DFT results

| Compound | Symmetry | Case | Functional | Remark | top zone-centre optical mode [cm⁻¹] | expt. |
|---|---|---|---|---|---|---|
| Ag6ZnSn | Pmm2 | - | PBEsol | without LO-TO splitting | 174 | - |
| GaAlSb2 | P-4m2, tetragonal | under 4 GPa | PET-OMAD-S (machine-learned potential) | without LO-TO splitting | 348 | - |
| 2H-WSe2 | P63/mmc | -1.2% biaxial strain in the (0001) plane | GFN1-xTB (tight binding) | without LO-TO splitting | 315 | unstrained WSe2 (P63/mmc): highest zone-centre phonon 310 cm⁻¹ (resonant Raman scattering) |
| BN | - | sheet | PET-OMat-S (machine-learned potential) | without LO-TO splitting | 1338 | - |
| Pb3S2Se | Immm, orthorhombic | uniaxially strained by +0.75% along [100] | PET-MAD-S 1.6 (machine-learned potential) | without LO-TO splitting | 199 | - |
| Zn2SeTe | P-4m2, tetragonal | - | PBE | without LO-TO splitting | 184 | - |
| Al2PAs | P3m1, trigonal | - | PBEsol | without LO-TO splitting | 458 | - |
| YGaSn | P-62m, hexagonal | - | PET-OMAD-S (machine-learned potential) | without LO-TO splitting | 185 | - |
| TaMoC2 | P4/mmm | - | MACE-MPA-0 (machine-learned potential) | without LO-TO splitting | 425 | - |
| WMoS4 | P-6m2, hexagonal | - | PET-OMAD-S+D3(BJ) (machine-learned potential) | without LO-TO splitting | 468 | - |
| Cd2STe | P3m1, trigonal | - | LDA | without LO-TO splitting | 266 | - |
| NbZr3O8 | I4/mmm, tetragonal | - | MACE-MPA-0 (machine-learned potential) | without LO-TO splitting | 632 | - |